r2SCAN+D3(BJ)-ATM run on lanthanum orthophosphate (LaPO4) in I4_1/a, #88, fixed LaAsO4 cell (remark: without LO-TO splitting) finished: ω_max(Γ) = 954 cm-1 [experiment: unstrained LaPO4 (P21/c): highest zone-centre phonon 1092 cm⁻¹ (powder, 295 K, infrared absorption)]
DFT (PBEsol) run on CaAg3Al2 in Cmmm, #65 (remark: without LO-TO splitting) finished: ω_max(Γ) = 387 cm-1
DFT (r2SCAN) run on NaGaO2 in R-3m, +3% biaxial strain in the (0001) plane, other dimensions held (remark: without LO-TO splitting) finished: ω_max(Γ) = 544 cm-1
hybrid DFT (HSE06) run on ZnO in P63mc, -0.5% biaxial strain in the (11-20) plane (remark: without LO-TO splitting) finished: ω_max(Γ) = 581 cm-1
DFT (r2SCAN) run on ordered CsLaS0.5Se1.5 in P3m1, #156 (remark: without LO-TO splitting) finished: ω_max(Γ) = 232 cm-1
PET-MAD-S 1.6+D3(BJ) (machine-learned potential) run on Au2HgSiS2Se2 in Fmm2, on the lattice of Ag2HgSiS2Se2 (remark: without LO-TO splitting) finished: ω_max(Γ) = 438 cm-1
DFT (r2SCAN) run on ordered Zn0.6Hg0.4Te in R3m, #160 (remark: without LO-TO splitting) finished: ω_max(Γ) = 190 cm-1
DFT (r2SCAN) run on CsYSnCl6 in P312, #149, (0001) plane strained biaxially by -1.5% (remark: without LO-TO splitting) finished: ω_max(Γ) = 255 cm-1
DFT (r2SCAN) run on Cs2K3NaH4Cl2 in C2 (remark: without LO-TO splitting) finished: ω_max(Γ) = 934 cm-1
DFT (LDA) run on antiperovskite Li3TeH (remark: without LO-TO splitting) finished: ω_max(Γ) = 758 cm-1
PET-OMat-S (machine-learned potential) run on LuRh2PtB in P4/mmm (remark: without LO-TO splitting) finished: ω_max(Γ) = 587 cm-1
rVV10 run on bismuth sulfide iodide (BiSI) in P2_1/m, #11, fixed BiSBr cell (remark: without LO-TO splitting) finished: ω_max(Γ) = 254 cm-1 [experiment: BiSI (Pnma): highest zone-centre phonon 284 cm⁻¹ (film, Raman)]
SevenNet-0 (machine-learned potential) run on NbGaF6 in P312, #149 (remark: doubtful: it relaxed to a cell whose proportions differ from the given one's by over 8%; without LO-TO splitting) finished: ω_max(Γ) = 631 cm-1
DFT (r2SCAN) run on Ni2WCu in P4/mmm, #123 (remark: without LO-TO splitting) finished: ω_max(Γ) = 272 cm-1
DFT (PBEsol) run on Pb3ZnSTe3 in R3m, on the lattice of Pb3CdSTe3 (remark: doubtful: this method may have relaxed the cell to another structure than the given one; without LO-TO splitting) finished: ω_max(Γ) = 180 cm-1
MACE-MPA-0 (machine-learned potential) run on Li2KInCl6 in R-3 (remark: without LO-TO splitting) finished: ω_max(Γ) = 309 cm-1
rVV10 run on Ca2PbBr6 in C2/m, #12, (001) plane strained biaxially by -1.2% (remark: without LO-TO splitting) finished: ω_max(Γ) = 226 cm-1
PET-OMat-S (machine-learned potential) run on MgCd2Te3 in Cc, #9 (remark: without LO-TO splitting) finished: ω_max(Γ) = 243 cm-1
PET-MAD-S 1.6 (machine-learned potential) run on Sr2CuO4 in I4/mmm, #139, at 16 gigapascals (remark: without LO-TO splitting) finished: ω_max(Γ) = 705 cm-1
DFT (r2SCAN) run on KAgSe in P4/nmm, #129, sheared by +3.6% between the [001] and [110] axes (remark: without LO-TO splitting) finished: ω_max(Γ) = 147 cm-1
PET-OMAD-S (machine-learned potential) run on NaGaSnS4 in I-4 (remark: without LO-TO splitting) finished: ω_max(Γ) = 359 cm-1
MACE-MPA-0 (machine-learned potential) run on TaRu3RhAl3 in Amm2, #38 (remark: without LO-TO splitting) finished: ω_max(Γ) = 311 cm-1
DFT (r2SCAN) run on Au3Sn2Pb in R32, #155 (remark: without LO-TO splitting) finished: ω_max(Γ) = 147 cm-1
DFT (PBEsol) run on LN (LiNbO3) in P4mm, #99 (remark: without LO-TO splitting) finished: ω_max(Γ) = 747 cm-1 [experiment: LiNbO3 (R-3): highest zone-centre phonon 738 cm⁻¹ (powder, Raman scattering)]